DFT results

crystal, space group, case, expt., method, remark, result
Li2 Nb1 O6 Ta1, "R3, #146", "neutral lithium on the niobium site, calculated in a cell of 40 atoms", -, DFT-PBE, -, mean outward shift of the defect site's first shell of neighbours 0.134 Å; largest shift of a host atom 0.223 Å
Cu1 Y1 (110) surface, "Pm-3m, #221", 12.1 Å thick film, -, DFT-r2SCAN, -, density of states within about 0.2 eV of the Fermi level 0.665 states/eV per atom
H2MnO2, C2/m, -, "H2MnO2 (trigonal, P-3m1): ordered moment 4.9 μB (for Mn, 4.2 K)", DFT (LDA), -, largest spin moment on one atom 4.792 μB
Ba2IrO4, I4/mmm, "(001) surface, 19.6 Å film", -, optB88-vdW, doubtful: it includes the strain energy of another functional's geometry, surface energy 0.6 J/m2
WMoSe2Te2, Pm, "sheet, 3 layers", -, PBE0@PBE, -, calculated smallest direct gap 2.153 eV
Al4 Cu5 Ir1 (010) surface, "C2/m, #12", 6.0 Å thick film, -, DFT-r2SCAN, doubtful: it includes the strain energy of another functional's geometry, surface energy 1.5 J/m2
Al1 Ga2 Sb3 (11-20) surface, "P3m1, #156", 6.5 Å thick film, -, DFT (LDA), -, work function 4.9 eV
Ge1 O4 Ti1, "I41md, #109", -, -, DFT-PBE, doubtful: the cell and its end members may not have kept one structure, energy of mixing from GeO2 and TiO2 in the P42/mnm structure 38.73 meV/atom
Be4 Se3 Te1, "P-43m, #215", -, -, PET-MAD-S 1.6+D3(BJ) (machine-learned potential), -, volume 18 Å³/atom
Ti2HfCN2, Imm2, "Pb substituting for Ti (site 2 of 2), 1 in 10", -, revPBE, -, density of states within about 0.4 eV of the Fermi level 0.353 states/eV per atom
copper chromium diselenide, "R3m, #160", -, -, DFT (LDA), -, density of states within about 0.4 eV of the Fermi level 0.301 states/eV per atom; spin polarisation near the Fermi level 29.42 %; largest spin moment on one atom 2.672 μB
Ge1 O4 Si1 (010) surface, "Cc, #9", 13.3 Å thick film, -, DFT-PBE, -, surface energy 1.5 J/m2
Ge2 Ni2 Pd1 Pt1 Si2, "Pm, #6", -, -, MACE-MPA-0 (machine-learned potential), -, volume 14 Å³/atom
Al1 As1 In1 P1 (010) surface, "Pm, #6", 10.2 Å thick film, -, PBE0@PBE, -, calculated smallest direct gap 2.565 eV
Ge1 S2 Sn1 (010) surface, "Cm, #8", 7.9 Å thick film, -, DFT-PBE, -, surface energy 0.1 J/m2
elemental iron (001) surface, "Im-3m, #229", 13.8 Å thick film, "Fe (δ, Im-3m): mean surface energy 1.91 J/m² (at melting point, in argon, zero creep)", EAM (force field), -, surface energy 1.8 J/m2
molybdenum monocarbide, "F-43m, #216", -, "MoC (simple hexagonal, P-6m2): formation enthalpy -8.4 kJ/mol, or -0.0435 eV/atom (298 K)", DFT-PBEsol, -, energy of formation 0.5 eV/atom
Si2 Sn1, "Cm, #8", "indium on the tin site (site 3 of 4), 1 out of 12", -, DFT-PBEsol, -, lattice constant a 15.20 Å; lattice constant b 4.048 Å; lattice constant c 9.840 Å; mean distance from the doped site to its 4 nearest neighbours 2.599 Å; change in volume per atom -0.177 %
Ge1 Pb3 S4, -, nanosheet, -, DFT (LDA), -, mean distance to the nearest neighbour 2.561 Å; height between the outermost atoms 2.932 Å; lattice constant a 5.726 Å; mean distance from Pb to its 5 nearest neighbours 2.830 Å; mean distance from Ge to its 5 nearest neighbours 2.754 Å
stephanite (Ag5SbS4), -, -, volume 20.87 Å³/atom (diffraction), DFT-r2SCAN, -, volume 21 Å³/atom
2H-WTe2, P63/mmc, "sheet, 1 layer", -, vdW-DF-cx, -, electron affinity 3.7 eV
Ta2Si, I4/mcm, "(101) surface, 9.7 Å film", -, DFT-PBEsol, -, surface energy 2.9 J/m2
Al1 Ge3 Si4 Ti4, "C2, #5", -, -, PET-OMat-S (machine-learned potential), -, shear modulus (Hill average) 84.29 GPa; Young's modulus (Hill average) 204.9 GPa; highest zone-centre vibration of the computed cell 383.8 cm⁻¹; energy of mixing from TiSiGe and TiAlSi in the Fdd2 structure -10.39 meV/atom; Poisson's ratio (Hill average) 0.215; longitudinal speed of sound in a polycrystal 6.813 km/s
NaCl-type rubidium hydride, -, -, -, DFT-PBE, -, highest zone-centre vibration of the computed cell 567.1 cm⁻¹
lanthanum lutetium oxide, "P21/m, #11", -, -, DFT-r2SCAN, -, lattice constant a 5.854 Å; lattice constant b 3.737 Å; lattice constant c 6.632 Å; density 8.284 g/cm³; mean distance to the nearest neighbour 2.252 Å; β of the conventional cell 90.96 °
Al2 Ni1 Zn1 Zr2, "C2/m, #12", -, -, DFT-PBEsol, -, volume 16 Å³/atom
Ge1 O8 Si3, "P3, #143", -, -, DFT-PBE, -, volume 17 Å³/atom
MgCdS2, R3m, "(11-20) surface, 4.1 Å film", -, HSE06@PBE, -, ionization energy 7.1 eV
As2 In5 P2 Sb1 (100) surface, "I-4m2, #119", 4.3 Å thick film, -, DFT-PBEsol, -, surface energy 0.5 J/m2
TiNbSi4, F222, -, -, PET-MAD-S 1.6 (machine-learned potential), -, bulk modulus 147 GPa
Al3 As1 P1 Sb1 (11-20) surface, "P3m1, #156", 8.2 Å thick film, -, PBE+D3(BJ), -, ionization energy 5.1 eV
Ba1 Cl1 P1 Sn1, "R3m, #160", "nanosheet, 1L nanosheet", -, DFT-HSE06, doubtful, ionization energy 5.1 eV